At the PBEsol level, CaMg2Sb2 (P-3m1, #164) ([1-100] axis strained uniaxially by +1.2%) shows an electron band mass of 0.29 m_e.

At the PBEsol level, MgV2O6 (C2/m) (+0.8% uniaxial strain along [100]) shows a lattice constant a of 9.957 angstrom, a b-axis lattice constant of 3.460 angstrom, a lattice constant c of 6.991 angstrom, a calculated density of 3.092 g/cc, an average nearest-neighbor distance of 1.736 angstrom and a shortest bond length from Mg to its first coordination sphere of 2.027 angstrom. As measured, MgV2O6 (C2/m) has a = 9.28, b = 3.501, c = 6.731 Å (powder, X-ray diffraction, on the paper's own axes).

At the PBE+U level, RbCu2FeO3 (Pnma, #62) shows a lattice constant a of 9.567 angstrom, a b-axis lattice constant of 8.138 angstrom and a lattice constant c of 6.229 angstrom.

According to PBEsol, YGaScN3 (Cm, #8) has an average volume per atom of 14.0 Å3/atom.